Relaxed structures from a DFT study of interstitial Pt in LiTaO3 (R3c)

They can include metastable forms and reference structures, such as a clean host or a free molecule. Learned potentials proposed many of the starting structures, and made any amorphous part.

A periodic cell (Li16O48PtTa16, charge +1, atomic moments summing to 0.9 μB), relaxed in r2SCAN with forces of up to 0.25 eV/Å left:
81
Lattice="5.1374 -8.8982 0 -5.1374 -8.8982 0 -5.1374 -2.9661 -9.201" pbc="T T T"
Li -5.117 -11.913 -9.179
Li -0.05 -11.815 -9.171
Li -2.525 -7.431 -9.129
Pt -6.439 -8.189 -8.644
Ta -5.066 -14.875 -8.478
Ta -7.787 -10.549 -8.541
Ta -2.58 -10.388 -8.48
Ta -4.99 -5.825 -8.526
O -4.311 -19.538 -7.576
O -6.687 -11.787 -7.565
O -4.118 -16.174 -7.457
O -1.53 -15.087 -7.473
O -6.707 -15.049 -7.494
O -4.441 -13.315 -7.541
O -1.587 -11.716 -7.502
O -4.225 -10.583 -7.517
O -1.905 -8.865 -7.512
O -4.031 -7.186 -7.521
O -4.425 -4.37 -7.489
O -7.291 -9.189 -7.152
Li -5.115 -17.81 -6.935
Li -7.644 -13.393 -6.913
Li -2.551 -13.37 -6.919
Li -4.955 -8.928 -6.668
Ta -5.121 -11.886 -6.221
Ta -0.018 -11.848 -6.179
Ta -2.524 -7.417 -6.188
Ta -2.576 -16.328 -6.13
O -3.206 -14.786 -5.227
O -6.13 -13.201 -5.232
O -0.976 -13.224 -5.248
O -3.471 -12.092 -5.24
O -5.732 -10.381 -5.205
O -0.657 -10.328 -5.199
O -3.555 -8.746 -5.233
O -6.04 -7.679 -5.222
O -0.913 -7.602 -5.175
O -3.213 -5.883 -5.221
O -3.497 -3.13 -5.208
O -3.582 -17.605 -5.105
Li -5.1 -14.821 -4.623
Li -2.59 -10.386 -4.6
Li -7.676 -10.346 -4.588
Li -5.135 -6.005 -4.65
Ta -2.576 -4.443 -3.969
Ta -2.535 -13.346 -3.929
Ta -5.105 -8.934 -3.868
Ta -0.003 -8.92 -3.875
O -1.557 -14.697 -2.958
O -4.185 -13.601 -3.003
O -4.491 -7.379 -2.961
O -1.622 -18.03 -2.913
O -1.881 -11.828 -2.937
O -4.1 -10.269 -2.931
O 1.003 -10.211 -2.885
O -1.657 -9.074 -2.889
O 0.666 -7.371 -2.909
O -1.587 -5.711 -2.865
O -1.949 -2.944 -2.895
O 0.989 -13.548 -2.845
Li -5.142 -11.913 -2.497
Li 0.037 -11.857 -2.253
Li -2.59 -7.373 -2.312
Li 2.592 -7.446 -2.292
Ta 0.072 -5.981 -1.668
Ta -0.061 -14.875 -1.617
Ta -2.489 -10.409 -1.612
Ta 2.596 -10.358 -1.574
Li -2.78 -4.443 -1.242
O -0.441 -4.186 -0.908
O -1.013 -7.337 -0.674
O -3.551 -6.293 -0.69
O -1.052 -16.184 -0.641
O -0.604 -13.334 -0.604
O -3.441 -11.704 -0.562
O 1.6 -11.718 -0.639
O -0.869 -10.611 -0.635
O -3.274 -8.956 -0.601
O 1.911 -8.846 -0.617
O 1.656 -6.127 -0.613
O -0.916 -1.631 -0.549

A periodic cell (Li16O48PtTa16), relaxed in r2SCAN with forces of up to 0.26 eV/Å left:
81
Lattice="5.1374 -8.8982 0 -5.1374 -8.8982 0 -5.1374 -2.9661 -9.201" pbc="T T T"
Li -5.188 -11.836 -9.158
Li -5.148 -3.047 -9.198
Li -2.635 -16.312 -9.139
Ta -2.641 -10.52 -8.55
Ta -7.72 -10.395 -8.472
Ta -5.104 -5.993 -8.478
Pt -6.429 -17.257 -8.392
Ta -5.131 -14.714 -8.441
O -1.56 -11.787 -7.553
O -4.321 -10.651 -7.586
O -4.213 -19.525 -7.493
O -4.091 -16.07 -7.506
O -1.607 -15.059 -7.483
O -4.41 -13.265 -7.481
O -6.726 -11.726 -7.49
O -7.082 -8.871 -7.491
O -4.138 -7.281 -7.467
O -4.471 -4.438 -7.527
O -6.709 -14.821 -7.321
O -2.232 -9.297 -6.957
Li -2.531 -13.392 -6.911
Li -5.121 -8.924 -6.886
Li -2.61 -4.388 -6.832
Li 0.24 -9.019 -6.603
Ta -2.56 -16.304 -6.167
Ta -5.164 -11.866 -6.175
Ta -0.003 -11.922 -6.212
Ta -2.553 -7.387 -6.199
O -3.58 -17.645 -5.214
O -3.24 -14.771 -5.201
O -6.111 -13.178 -5.168
O -1.011 -13.225 -5.213
O -3.486 -12.013 -5.2
O -0.581 -10.393 -5.203
O -5.79 -10.322 -5.22
O -0.936 -7.674 -5.188
O -3.235 -5.892 -5.188
O -3.484 -3.215 -5.23
Li -2.539 -10.254 -5.142
O -3.646 -8.631 -5.099
O -6.106 -7.594 -5.144
Li 2.549 -10.382 -4.556
Li -5.117 -5.961 -4.585
Li -0.026 -5.986 -4.596
Ta -2.588 -13.319 -3.928
Ta -5.143 -8.936 -3.878
Ta -2.604 -4.481 -3.884
Ta -0.012 -8.941 -3.845
O -1.695 -18.044 -2.934
O 0.914 -13.607 -2.916
O 0.99 -10.276 -2.916
O -4.178 -10.23 -2.852
O -1.65 -9.12 -2.884
O -4.488 -7.378 -2.904
O 0.631 -7.391 -2.941
O -1.579 -5.819 -2.94
O -1.931 -2.96 -2.902
O -1.619 -14.622 -2.84
O -4.182 -13.551 -2.844
O -1.927 -11.885 -2.825
Li 0.021 -11.912 -2.253
Li 2.55 -7.45 -2.301
Li -2.576 -7.446 -2.296
Li -0.014 -2.974 -2.243
Ta -0.01 -14.971 -1.617
Ta -2.583 -10.378 -1.597
Ta 2.588 -10.43 -1.593
Ta -0.072 -5.978 -1.606
Li -2.703 -13.393 -1.112
O -1.045 -16.394 -0.799
O -0.55 -13.226 -0.725
O 1.571 -6.272 -0.684
O -3.582 -11.737 -0.637
O 1.567 -11.699 -0.593
O -0.947 -10.564 -0.565
O -3.234 -8.874 -0.594
O 1.843 -8.938 -0.611
O -1.06 -7.294 -0.627
O -3.523 -6.166 -0.589
O -0.656 -4.45 -0.592
O -0.925 -1.742 -0.606

A periodic cell (Li16O48PtTa16), relaxed in r2SCAN with forces of up to 0.37 eV/Å left:
81
Lattice="5.1374 -8.8982 0 -5.1374 -8.8982 0 -5.1374 -2.9661 -9.201" pbc="T T T"
Li -2.582 -16.315 -9.15
Li -0.023 -11.873 -9.149
Ta -5.172 -14.902 -8.52
Ta -7.765 -10.385 -8.531
Ta -2.568 -10.386 -8.496
Ta -5.201 -5.916 -8.424
O -4.138 -16.296 -7.695
O -4.263 -19.526 -7.57
O -1.7 -15.12 -7.556
O -4.479 -13.347 -7.56
O -6.766 -11.747 -7.561
O -6.82 -15.083 -7.542
O -1.6 -11.699 -7.481
O -4.249 -10.562 -7.549
O -7.105 -8.901 -7.512
O -1.935 -8.866 -7.497
O -4.217 -7.297 -7.491
O -4.538 -4.423 -7.452
Li -2.552 -13.382 -6.978
Li -0.045 -9.004 -6.972
Li -5.227 -8.916 -6.888
Li -2.619 -4.457 -6.892
Ta -5.167 -11.883 -6.392
Ta -2.682 -16.412 -6.198
Ta -2.701 -7.448 -6.242
Ta -0.009 -11.825 -6.124
O -2.887 -14.564 -5.417
O -3.511 -17.899 -5.245
O -6.174 -13.109 -5.225
O -3.62 -12.074 -5.167
O -5.771 -10.402 -5.215
O -0.658 -10.284 -5.23
O -3.622 -8.767 -5.223
O -6.146 -7.675 -5.207
O -3.24 -5.881 -5.24
O -3.497 -3.173 -5.19
Pt -4.74 -15.277 -5.128
O -0.954 -13.085 -5.093
O -1.148 -7.679 -5.085
Li -0.086 -14.827 -4.61
Li -2.535 -1.589 -4.591
Li -2.517 -10.322 -4.549
Ta -2.626 -13.325 -3.876
Li -5.179 -11.868 -3.853
Ta -5.195 -8.911 -3.911
Ta 0.083 -8.813 -3.905
Ta -2.577 -4.506 -3.905
O -1.66 -18.02 -2.898
O -1.642 -14.688 -2.919
O 0.91 -13.564 -2.922
O -1.94 -11.816 -2.922
O -4.215 -10.298 -2.929
O 1.008 -10.245 -2.904
O -1.619 -9.152 -2.915
O -4.525 -7.379 -2.949
O -1.596 -5.784 -2.877
O -1.839 -2.951 -2.937
O -4.255 -13.396 -2.792
O 0.672 -7.544 -2.586
Li -0.026 -11.854 -2.362
Li -2.557 -7.454 -2.321
Li 2.593 -7.451 -2.187
Li 0.02 -2.964 -1.796
Ta -0.029 -14.839 -1.629
Ta -2.576 -10.383 -1.614
Ta 2.529 -10.425 -1.612
Ta -0.012 -5.916 -1.578
O -0.697 -13.308 -0.665
O -3.25 -8.85 -0.672
O -1.031 -16.159 -0.625
O -3.602 -11.674 -0.572
O 1.537 -11.736 -0.645
O -0.957 -10.617 -0.612
O 1.963 -8.893 -0.591
O -1.058 -7.217 -0.598
O -3.545 -6.151 -0.633
O 1.629 -6.115 -0.57
O -0.656 -4.411 -0.575
O -0.951 -1.72 -0.579
Li -0.007 -8.873 -0.373
Li -2.607 -13.319 -0.055

A periodic cell (Li16O48PtTa16, charge -2), relaxed in r2SCAN with forces of up to 0.36 eV/Å left:
81
Lattice="5.1374 -8.8982 0 -5.1374 -8.8982 0 -5.1374 -2.9661 -9.201" pbc="T T T"
Li -5.114 -11.818 -9.167
Li -7.562 -7.363 -9.188
Li -2.634 -7.416 -9.153
Ta -5.06 -14.843 -8.486
Ta -2.573 -10.434 -8.487
Ta -7.706 -10.323 -8.473
Ta -5.103 -5.803 -8.39
O -4.659 -3.885 -8.056
Li -7.684 -13.394 -7.833
O -4.096 -7.375 -7.566
O -4.105 -16.168 -7.482
O -6.706 -15.109 -7.513
O -1.686 -14.978 -7.521
O -4.477 -13.331 -7.46
O -6.718 -11.724 -7.521
O -4.221 -10.628 -7.472
O -1.899 -8.925 -7.451
O -6.994 -8.804 -7.506
O -4.105 -19.354 -7.39
O -1.67 -11.617 -7.285
Li -5.096 -8.911 -6.953
Li 0.008 -8.933 -6.795
Li -2.564 -13.321 -6.749
Ta 0.166 -12 -6.266
Ta -2.552 -16.304 -6.172
Ta -5.22 -11.915 -6.171
Ta -2.471 -7.459 -6.201
Pt -4.206 -5.638 -5.942
Li -2.45 -10.504 -5.522
O -0.747 -7.692 -5.329
O -3.157 -14.771 -5.164
O -6.146 -13.253 -5.177
O -3.576 -12.071 -5.159
O -5.805 -10.374 -5.183
O -0.551 -10.358 -5.197
O -3.556 -8.841 -5.231
O -6.051 -7.664 -5.178
O -3.48 -17.603 -5.136
O -1.094 -13.058 -5.128
O -3.435 -2.913 -5.078
Li -2.511 -19.188 -4.507
O -2.768 -6.433 -4.491
Li 0.032 -5.991 -4.499
Li -0.414 -15.024 -4.133
Ta -2.676 -4.465 -4.008
Ta -5.069 -8.969 -3.909
Ta -0.019 -8.951 -3.935
Ta -2.582 -13.262 -3.831
O -1.637 -18.032 -2.918
O 0.879 -13.6 -2.87
O -1.642 -9.029 -2.902
O 0.59 -7.329 -2.927
O -1.992 -2.929 -2.921
O -1.624 -14.649 -2.819
O -4.191 -13.472 -2.837
O -1.872 -11.808 -2.803
O -4.178 -10.23 -2.775
O 0.957 -10.195 -2.845
O -4.599 -7.421 -2.846
Li -2.566 -7.255 -2.663
O -1.528 -5.53 -2.681
Li 0.042 -11.885 -2.306
Li 2.489 -7.405 -2.273
Li -0.126 -3.02 -2.182
Ta 2.577 -10.429 -1.646
Ta -2.511 -10.322 -1.618
Ta -0.006 -14.82 -1.499
Ta -0.01 -5.899 -1.549
O -0.948 -1.777 -0.692
O -0.68 -13.307 -0.567
O 1.556 -11.755 -0.627
O 1.951 -8.895 -0.572
O -3.109 -8.764 -0.639
O 1.709 -6.174 -0.599
O -3.493 -6.075 -0.552
O -0.951 -16.201 -0.541
O -0.912 -10.542 -0.521
Li -5.076 -8.967 -0.463
O -0.931 -7.206 -0.511
O -0.491 -4.346 -0.502
O -3.444 -11.551 -0.419

A periodic cell (Li16O48PtTa16, charge +4), relaxed in r2SCAN with forces of up to 0.14 eV/Å left:
81
Lattice="5.1374 -8.8982 0 -5.1374 -8.8982 0 -5.1374 -2.9661 -9.201" pbc="T T T"
Ta -5.093 -14.85 -8.522
Ta -2.605 -10.46 -8.521
Ta -5.201 -5.993 -8.531
Ta -7.753 -10.396 -8.389
O -6.793 -15.026 -7.569
O -1.568 -11.753 -7.563
O -4.238 -10.655 -7.55
O -1.93 -8.882 -7.613
O -4.161 -16.196 -7.519
O -1.69 -15.061 -7.529
O -4.495 -13.35 -7.495
O -6.745 -11.747 -7.474
O -7.05 -8.88 -7.481
O -4.198 -7.32 -7.528
O -4.528 -4.475 -7.526
O -4.239 -19.502 -7.438
Li -2.578 -13.348 -6.977
Li -5.128 -8.986 -6.968
Li -0.054 -8.938 -6.99
Li -2.602 -4.478 -6.853
Ta -2.543 -7.414 -6.427
Ta -2.588 -16.324 -6.269
Ta -0.034 -11.997 -6.238
Ta -5.202 -11.9 -6.221
O -3.573 -17.69 -5.25
O -3.284 -14.819 -5.239
O -6.143 -13.214 -5.208
O -1.069 -13.246 -5.237
O -3.48 -12.011 -5.202
O -0.771 -10.415 -5.221
O -5.764 -10.336 -5.239
O -3.499 -8.806 -5.211
O -0.988 -7.699 -5.24
O -6.081 -7.602 -5.213
O -3.175 -6.004 -5.221
O -3.539 -3.267 -5.232
Li -0.083 -5.972 -4.657
Li -5.101 -5.909 -4.629
Li -2.575 -1.598 -4.638
Pt -2.597 -10.408 -4.289
Ta 0.114 -8.899 -3.97
Ta -2.631 -13.532 -3.922
Ta -5.27 -8.842 -3.945
Li -2.568 -7.388 -3.88
Ta -2.597 -4.487 -3.899
O -1.945 -11.811 -2.997
O -4.133 -10.284 -2.983
O -1.744 -9.095 -3.008
O -1.66 -18.023 -2.914
O -1.594 -14.719 -2.915
O -4.251 -13.613 -2.926
O 0.897 -13.624 -2.944
O 0.979 -10.261 -2.945
O -4.407 -7.432 -2.938
O 0.605 -7.426 -2.928
O -1.651 -5.9 -2.936
O -1.952 -2.958 -2.949
Li 0.006 -11.922 -2.383
Li -0.043 -3.038 -2.38
Li 2.535 -7.449 -2.184
Li -2.648 -7.432 -1.819
Ta -0.009 -14.867 -1.581
Ta 2.546 -10.439 -1.61
Ta -0.064 -5.994 -1.588
Ta -2.597 -10.418 -1.432
O -1.041 -16.192 -0.669
O -0.643 -13.319 -0.655
O -0.927 -1.748 -0.652
O -3.556 -11.782 -0.599
O 1.556 -11.754 -0.628
O -0.921 -10.574 -0.616
O -3.265 -8.899 -0.559
O 1.912 -8.906 -0.65
O -1.08 -7.299 -0.603
O -3.534 -6.205 -0.564
O 1.583 -6.22 -0.648
O -0.686 -4.445 -0.642
Li -2.568 -13.472 -0.185
Li -2.599 -4.508 -0.114
Li 0.004 -8.877 -0.021
Li 5.049 -8.927 -0.046

A periodic cell (Li38O114PtTa38, charge +4), relaxed in r2SCAN:
191
Lattice="7.706 10.3812 4.6005 12.8434 -1.483 -4.6005 -5.1374 11.8642 -4.6005" pbc="T T T"
Li 7.713 10.376 -9.163
O 8.354 8.949 -7.536
O 6.154 10.545 -7.537
O 8.644 11.676 -7.524
Li 5.158 8.898 -6.928
Li 10.254 8.881 -6.89
Li 7.684 13.351 -6.862
Ta 10.289 5.909 -6.193
Ta 2.572 10.421 -6.176
Ta 7.746 10.42 -6.216
Ta 10.244 14.809 -6.167
O 11.92 14.628 -5.258
O 12.221 3.013 -5.244
O 9.292 4.593 -5.218
O 6.815 5.72 -5.221
O 11.958 5.703 -5.24
Li 2.571 7.413 -5.213
O 9.651 7.445 -5.224
O 4.521 7.464 -5.24
O 1.554 9.079 -5.238
O 6.735 9.056 -5.236
O 11.84 9.052 -5.239
O -0.931 10.199 -5.237
O 4.227 10.192 -5.233
O 9.368 10.163 -5.233
O 1.918 11.936 -5.221
O 7.071 11.909 -5.227
O 12.2 11.906 -5.237
O 4.132 13.497 -5.216
O 9.278 13.509 -5.226
O 6.794 14.603 -5.242
O 9.652 16.357 -5.19
O 11.841 17.974 -5.187
Li 10.232 2.909 -4.62
Li 7.749 7.39 -4.621
Li 12.777 7.415 -4.616
Li 0.003 11.91 -4.622
Li 5.133 11.869 -4.574
Li 10.27 11.862 -4.565
Li 7.703 16.299 -4.588
Li 12.859 16.315 -4.585
Ta 5.239 8.922 -3.974
Ta -0.07 8.97 -3.974
Ta 10.276 -0.004 -3.89
Ta 12.743 4.348 -3.929
Ta 7.736 4.447 -3.878
Ta 10.301 8.875 -3.914
Ta 7.687 13.343 -3.868
Ta 12.845 13.35 -3.89
Ta -2.56 13.377 -3.914
Ta 2.558 13.368 -3.877
Ta 15.429 17.778 -3.866
Ta 10.277 17.794 -3.789
O 10.919 1.543 -2.951
O 13.636 5.947 -2.976
O 3.306 5.952 -3
O 0.938 7.51 -2.999
O 11.325 7.549 -2.959
O 3.47 8.782 -3
O 13.865 12.02 -2.954
O -1.923 14.928 -2.96
O 3.482 17.576 -2.953
O 8.628 -0.211 -2.936
O 5.787 1.54 -2.914
O 3.58 3.128 -2.931
O 8.725 3.119 -2.923
O 13.843 3.141 -2.931
O 6.079 4.235 -2.926
O 11.199 4.274 -2.905
O 8.354 5.988 -2.923
O 6.116 7.585 -2.916
O -1.645 8.683 -2.931
O 8.634 8.694 -2.943
O 13.782 8.688 -2.93
O 0.65 10.399 -2.917
O 5.778 10.431 -2.931
O 10.931 10.404 -2.924
O 16.085 10.413 -2.91
O -1.568 12.026 -2.942
O 3.571 12.041 -2.925
O 8.716 12.021 -2.937
O 0.915 13.136 -2.922
O 6.051 13.135 -2.913
O 11.198 13.126 -2.936
O 16.325 13.129 -2.925
O 3.213 14.892 -2.927
O 8.339 14.879 -2.934
O 13.488 14.881 -2.937
O 0.981 16.456 -2.91
O 6.147 16.471 -2.936
O 11.263 16.468 -2.865
O 16.426 16.463 -2.914
O 8.635 17.605 -2.866
O 13.772 17.574 -2.934
O 10.932 19.313 -2.866
Li -0.079 5.884 -2.366
Li 5.22 5.883 -2.374
Li 2.572 10.473 -2.371
Li 7.71 1.49 -2.28
Li 7.706 10.409 -2.291
Li 12.862 10.398 -2.263
Li 5.132 14.825 -2.283
Li 10.268 14.811 -2.327
Li 15.422 14.823 -2.279
Li 7.697 19.294 -2.327
Li 10.284 5.939 -2.244
Li -0.008 14.83 -2.247
Ta 2.571 7.414 -2.088
Li 15.427 5.938 -1.696
Ta 0.022 2.905 -1.634
Ta 10.265 2.934 -1.566
Ta 5.153 2.986 -1.592
Ta 18.021 7.396 -1.565
Ta 7.75 7.46 -1.635
Ta 12.846 7.453 -1.566
Ta 10.295 11.811 -1.616
Ta -0.057 11.875 -1.633
Ta 5.115 11.863 -1.59
Ta 15.394 11.888 -1.564
Ta 2.604 16.316 -1.564
Ta 7.673 16.291 -1.574
Ta 12.883 16.29 -1.575
Ta 5.087 20.772 -1.615
O 11.851 6.092 -0.656
O 17.337 8.938 -0.657
O 1.93 0.062 -0.632
O 4.141 1.667 -0.624
O 1.655 2.759 -0.637
O 6.79 2.779 -0.618
O 4.498 4.535 -0.639
O 9.65 4.493 -0.637
O 1.686 6.103 -0.613
O 6.694 6.111 -0.644
O 9.353 7.209 -0.638
O 14.481 7.194 -0.589
O 4.148 7.304 -0.612
O 1.878 8.836 -0.613
O 7.062 8.949 -0.639
O 12.201 8.94 -0.624
O 4.102 10.521 -0.637
O 9.26 10.535 -0.632
O 14.393 10.542 -0.642
O 19.553 10.542 -0.635
O 1.64 11.635 -0.644
O 6.764 11.647 -0.625
O 17.053 11.642 -0.638
O 11.921 11.651 -0.628
O 4.476 13.385 -0.618
O 9.617 13.369 -0.636
O 14.766 13.404 -0.616
O 1.561 15.004 -0.638
O 6.69 14.966 -0.62
O 11.854 14.973 -0.632
O 4.232 16.104 -0.617
O 9.345 16.082 -0.639
O 7.045 17.841 -0.633
O 1.94 17.858 -0.643
O 4.136 19.444 -0.626
O 1.649 20.558 -0.623
Li 2.604 4.387 -0.019
Li 7.785 4.429 0.008
Li 10.279 8.901 0.036
Li 15.408 8.906 0.016
Li 5.177 8.954 -0.018
Li 7.669 13.32 -0.022
Li 12.855 13.349 0.027
Li 2.549 13.418 0.008
Li 5.138 17.786 0.026
Pt 2.57 7.414 0.607
Ta 10.249 14.729 0.627
Ta 5.278 5.894 0.67
Ta 10.281 5.929 0.71
Ta 7.678 10.369 0.686
Ta 12.853 10.4 0.733
Ta 2.535 10.517 0.671
Ta 5.127 14.805 0.724
O 3.446 5.869 1.626
O 3.471 8.943 1.629
O 6.017 10.146 1.641
O 5.774 7.449 1.67
O 10.91 7.468 1.663
O 8.688 9.059 1.677
O 13.858 9.069 1.667
O 11.194 10.171 1.664
O 8.353 11.904 1.658
O 6.15 13.499 1.679
O 8.653 14.64 1.686
O 5.771 16.346 1.675
Li 7.718 7.388 2.338
Li 10.304 11.85 2.311
Li 5.143 11.854 2.357

A periodic cell (Li38O114PtTa38, charge +4), relaxed in r2SCAN with forces of up to 0.13 eV/Å left:
191
Lattice="7.706 10.3812 4.6005 12.8434 -1.483 -4.6005 -5.1374 11.8642 -4.6005" pbc="T T T"
O 8.353 8.964 -7.545
O 6.163 10.542 -7.527
O 8.644 11.686 -7.512
Li 5.157 8.89 -6.888
Li 10.251 8.88 -6.901
Li 7.686 13.353 -6.843
Ta 10.308 5.961 -6.208
Ta 2.598 10.314 -6.25
Ta 7.708 10.348 -6.173
Ta 10.275 14.812 -6.193
O 9.385 10.164 -5.259
O 4.127 13.481 -5.278
O 12.209 3.006 -5.238
O 9.296 4.61 -5.246
O 6.8 5.741 -5.235
O 11.933 5.715 -5.238
O 4.491 7.485 -5.23
O 9.641 7.467 -5.237
O 11.87 9.03 -5.21
O 1.557 9.052 -5.238
O 6.705 9.057 -5.215
O 4.201 10.186 -5.227
O -0.884 10.282 -5.233
O 1.817 11.891 -5.243
O 7.072 11.905 -5.235
O 12.178 11.904 -5.193
O 9.266 13.499 -5.246
O 6.778 14.618 -5.241
O 11.909 14.6 -5.199
O 9.636 16.338 -5.235
O 11.835 17.945 -5.233
Li 10.294 2.939 -4.618
Li 2.604 7.412 -4.589
Li 7.703 7.415 -4.57
Li 5.178 11.827 -4.6
Li 7.691 16.316 -4.609
Li 12.83 16.316 -4.576
Li 15.384 20.726 -4.583
Li 12.854 7.385 -4.545
Li 10.246 11.863 -4.547
Pt -0.004 11.878 -4.31
Ta 7.789 4.476 -3.953
Ta -0.016 8.754 -3.969
Ta -2.691 13.441 -3.965
Ta 2.713 13.4 -3.981
Ta 10.285 -0.006 -3.88
Ta 12.879 4.435 -3.909
Ta 5.133 8.904 -3.875
Ta 10.242 8.888 -3.862
Ta 7.69 13.318 -3.902
Li 0.012 14.885 -3.9
Ta 10.272 17.756 -3.91
Ta 15.41 17.798 -3.878
Ta 12.851 13.372 -3.791
O 5.813 1.527 -2.986
O 13.865 3.095 -2.953
O 6.069 4.295 -2.977
O 0.661 10.483 -3.015
O -1.537 11.988 -3.014
O 0.837 13.196 -3.027
O 8.633 -0.212 -2.907
O 10.918 1.531 -2.935
O 3.552 3.105 -2.944
O 8.705 3.134 -2.935
O 11.201 4.247 -2.937
O 3.201 5.981 -2.927
O 8.356 5.991 -2.934
O 13.487 5.961 -2.93
O 0.988 7.572 -2.927
O 6.133 7.585 -2.92
O 11.273 7.574 -2.931
O -1.629 8.715 -2.937
O 3.476 8.687 -2.931
O 8.609 8.696 -2.922
O 13.77 8.676 -2.937
O 5.766 10.446 -2.941
O 10.906 10.427 -2.936
O 16.058 10.418 -2.931
O 3.535 12.033 -2.94
O 8.704 12.024 -2.935
O 13.841 12.013 -2.908
O 6.042 13.142 -2.948
O 11.191 13.149 -2.901
O 16.333 13.131 -2.936
O -1.812 14.84 -2.943
O 3.21 14.866 -2.933
O 8.347 14.875 -2.935
O 13.515 14.886 -2.894
O 0.938 16.373 -2.937
O 6.127 16.476 -2.929
O 11.291 16.47 -2.931
O 16.435 16.481 -2.943
O 3.456 17.565 -2.939
O 8.625 17.581 -2.941
O 13.769 17.595 -2.924
O 10.918 19.309 -2.927
Li 7.73 1.475 -2.398
Li 7.714 19.267 -2.386
Li -0.006 5.905 -2.255
Li 15.42 5.919 -2.28
Li 5.136 5.982 -2.296
Li 10.28 5.963 -2.273
Li 2.597 10.383 -2.289
Li 7.689 10.384 -2.283
Li 12.836 10.364 -2.276
Li 5.142 14.833 -2.25
Li 10.287 14.823 -2.287
Li 15.435 14.835 -2.299
Ta 5.193 3.026 -1.841
Li -0.05 14.848 -1.833
Ta -0.057 2.962 -1.635
Ta 10.317 3.022 -1.647
Ta 2.584 7.428 -1.587
Ta 7.691 7.408 -1.577
Ta 12.847 7.395 -1.598
Ta 17.985 7.409 -1.572
Ta 15.426 11.849 -1.578
Ta 5.116 11.873 -1.592
Ta 10.26 11.852 -1.578
Ta 2.534 16.319 -1.582
Ta 7.711 16.259 -1.648
Ta 12.846 16.338 -1.566
Ta 5.068 20.769 -1.649
Ta -0.006 11.856 -1.442
O 1.68 2.787 -0.658
O 1.915 8.962 -0.654
O 7.029 17.864 -0.666
O 1.946 0.07 -0.633
O 4.232 1.612 -0.616
O 6.732 2.749 -0.626
O 4.529 4.403 -0.613
O 9.624 4.486 -0.627
O 1.565 6.099 -0.636
O 6.69 6.076 -0.633
O 11.82 6.097 -0.627
O 4.216 7.177 -0.625
O 9.338 7.206 -0.615
O 14.488 7.188 -0.632
O 7.051 8.94 -0.622
O 12.201 8.938 -0.642
O 17.342 8.932 -0.615
O 4.118 10.543 -0.643
O 9.254 10.535 -0.625
O 14.415 10.529 -0.637
O 19.563 10.536 -0.62
O 11.916 11.641 -0.642
O 17.073 11.639 -0.629
O 1.657 11.689 -0.625
O 6.767 11.66 -0.629
O 4.491 13.405 -0.64
O 9.626 13.398 -0.633
O 14.789 13.396 -0.636
O 1.53 14.98 -0.623
O 6.691 15.001 -0.64
O 11.839 15.005 -0.625
O 4.182 16.092 -0.634
O 9.337 16.117 -0.627
O 1.916 17.842 -0.63
O 4.15 19.449 -0.628
O 1.658 20.541 -0.64
Li 12.854 13.333 -0.18
Li 2.594 4.505 -0.037
Li 7.709 4.472 -0.027
Li 5.134 8.903 0.025
Li 10.27 8.9 -0.031
Li 15.403 8.886 -0.028
Li 2.583 13.368 0.05
Li 7.704 13.353 -0.01
Li 5.079 17.777 -0.002
Ta 5.137 5.937 0.715
Ta 10.256 5.931 0.712
Ta 12.834 10.342 0.681
Ta 2.589 10.357 0.733
Ta 7.667 10.401 0.687
Ta 5.119 14.847 0.704
Ta 10.247 14.851 0.688
O 5.787 16.371 1.648
O 3.485 5.702 1.654
O 5.789 7.428 1.686
O 10.912 7.458 1.694
O 3.58 9.033 1.664
O 13.85 9.045 1.651
O 8.697 9.071 1.683
O 6.043 10.158 1.668
O 11.196 10.173 1.657
O 8.342 11.907 1.669
O 6.133 13.505 1.673
O 8.622 14.619 1.665
Li 10.252 11.845 2.214
Li 7.688 7.405 2.324
Li 5.115 11.846 2.323
